DFT results

According to SevenNet-l3i5 (machine-learned potential), cobalt titanium chloride (CoTiCl₆) (#148) has a cell volume per atom of 22.7 Å³/atom.
According to PET-OMat-S (machine-learned potential), Nb8Re (I4/mmm) has a cell volume per atom of 17.9 Å³/atom.
According to PET-OMat-S (machine-learned potential), MgSn₂Se₂Te (#42) has a cell volume per atom of 27.6 Å³/atom.
At the r²SCAN+D3(BJ) level, CF₄ (#15) (remark: doubtful) shows a cell volume per atom of 12.6 Å³/atom. In the lab, it shows a volume of 13.32 Å³/atom (diffraction).
At the PBEsol level, BaAu2HfTe4 (I222) shows a cell volume per atom of 32.6 Å³/atom.
According to rigid-ion Morse (force field), magnesium manganese oxide (Mg₃MnO₄) (#47) (biaxially strained by +0.8% in the (010) plane) has a cell volume per atom of 10.0 Å³/atom.
At the PBEsol level, ordered PbZnS₁.₅Te₀.₅ (#38) (at 3 GPa) shows a cell volume per atom of 25.3 Å³/atom.
According to r2SCAN, Cu₂SiSe₃ (#9) (biaxially strained by +3% in the (100) plane) has a cell volume per atom of 21.5 Å³/atom.